Calculated properties

| compound | symmetry | system | method | result | experiment |
|---|---|---|---|---|---|
| Sc3PtCu2 | No. 164 | - | r²SCAN, from the Fermi surface | ⟨ω_p⟩ 4.19 eV | - |
| Sc2Co12Si7 | No. 174 | - | r2SCAN | ρ 6.62 g/cc; energy relative to the most stable decomposition products 14 meV per atom; atomisation energy per atom 5.11 eV/atom; N(E_F) 0.57 per eV per atom | - |
| FeSn2(CN)6 | No. 147 | - | r²SCAN+rVV10 | elastic shear modulus 18 GPa; Young's modulus E 42 GPa | - |
| KCu3Te2 | No. 12 | - | r²SCAN+rVV10 | cell volume per atom 22.8 Å3/atom | volume 23.66 Å³/atom (diffraction) |
| MnNi3Ga | No. 65 | - | r2SCAN | E_form -0.31 eV/atom | - |
| ZrTaNi6 | No. 187 | - | r2SCAN | elastic shear modulus 90 GPa; Young's modulus E 237 GPa | - |
| Li2Zn2W2O9 | P-3c1 | - | HSE06 | computed band gap E_g 4.30 eV | - |
| Mn5Si4O14 | No. 2 | - | r²SCAN+U | site magnetic moment (max.) 4.21 Bohr magnetons; magnetization 0.00 T; energy advantage of parallel spin alignment over the best alternative arrangement -16 meV per magnetic atom | - |
| Pb2HgO2I2 | No. 12 | - | r²SCAN+rVV10 | computed band gap E_g 2.08 eV | - |
| Gd7YNb8O32 | No. 5 | - | HSE06 | computed band gap E_g 5.23 eV | - |
| Ni7PtSi8(-111) surface | No. 2 | - | the study of adsorption in BEEF-vdW (on RPBE's structures) | BEEF-vdW ensemble uncertainty in the H adsorption energy 0.09 eV; BEEF-vdW ensemble uncertainty in the S adsorption energy 0.13 eV; BEEF-vdW error estimate for the adsorption energy of hydrogen relative to that of sulfur 0.16 eV | - |
| SrCaGe | No. 62 | face: (1 0 0), atoms: as cut | a search for surface states (r²SCAN) | computed total extent of surface states into the band gap 0.62 eV; computed extent of occupied surface states into the band gap 0.30 eV; computed intrusion of empty surface bands into the bulk gap 0.31 eV | - |
| In2TeSe | No. 6 | - | HSE06 | computed band gap E_g 1.13 eV | - |
| GdMnAl4(112) surface | No. 63 | - | r2SCAN | E_vac − E_F 4.11 eV | - |
| Hf5Sn2C3(01-12) surface | No. 166 | - | r2SCAN | surface energy γ 1.80 J m⁻² | - |
| Sc5SiS4 | I4/m | - | PBEsol | net magnetic moment μ 0.00 Bohr magnetons per atom | - |
| Dy4Ni3Ga(001) surface | No. 25 | - | RPA, on RPBE's structures | adsorption energy of CO in the random phase approximation -1.58 eV | - |
| Tl2MgSe2 | No. 166 | - | r²SCAN+rVV10 | ρ 7.16 g/cc; energy relative to the most stable decomposition products 36 meV per atom; atomisation energy per atom 3.19 eV/atom | - |
| K6MgO4(11-20) surface | No. 186 | - | r²SCAN+rVV10 | surface energy γ 0.45 J m⁻² | - |
| CaSnGeO5 | No. 2 | - | r2SCAN | E_form -2.30 eV/atom | - |
| orthorhombic TmAlO3 | - | - | r2SCAN | bulk modulus K 221 GPa | - |
| GaN | - | - | HSE06 | computed band gap E_g 3.20 eV | band gap 3.39 eV (300 K) |
| PdW7Se16 | No. 1 | - | r²SCAN+rVV10 | bulk modulus K 47 GPa | - |
| Sr2Ir3O8 | No. 12 | double counting: following, kelvin: 600 | r²SCAN+DMFT at 600 K | DMFT magnetic-ion character of the band-edge states (lesser of the two edge values, 0 if there is no gap or a broad band defines it) 0.00 % | - |
| Ba2Cu2S3 | No. 12 | lithium interstitial defect | the study of a defect (r²SCAN+rVV10, against HSE06's band edges) | defect formation energy at mid-gap under the most favorable growth conditions 1.31 eV; interstitial E_f at E_F = E_g/2 (elemental chemical potential) -0.55 eV | - |
| Cs2Sn2O3 | No. 62 | - | r2SCAN | electronic dielectric permittivity ε_el (r2SCAN meta-GGA) 3.64 | - |
| CuP2(100) surface | No. 14 | - | r²SCAN+rVV10 | surface energy γ 0.72 J m⁻² | - |
| CsNdZnTe3 | No. 63 | - | r2SCAN | electronic dielectric permittivity ε_el (r2SCAN meta-GGA) 5.97 | - |
| GeAsSe | No. 52 | - | the single-layer tool (HSE06, on r²SCAN+D4's structure) | HSE06 band gap of the free-standing monolayer 2.74 eV | - |
| Ti36B | No. 164 | NSP calculation | r2SCAN | ρ 4.55 g/cc; atomisation energy per atom 4.72 eV/atom; N(E_F) 0.802 per eV per atom | - |
| Ga2V3O8 | No. 166 | - | r²SCAN+rVV10 | bulk modulus K 193 GPa | - |
| Rb2Ti4O9 | No. 12 | - | r2SCAN | bulk modulus K 76 GPa | - |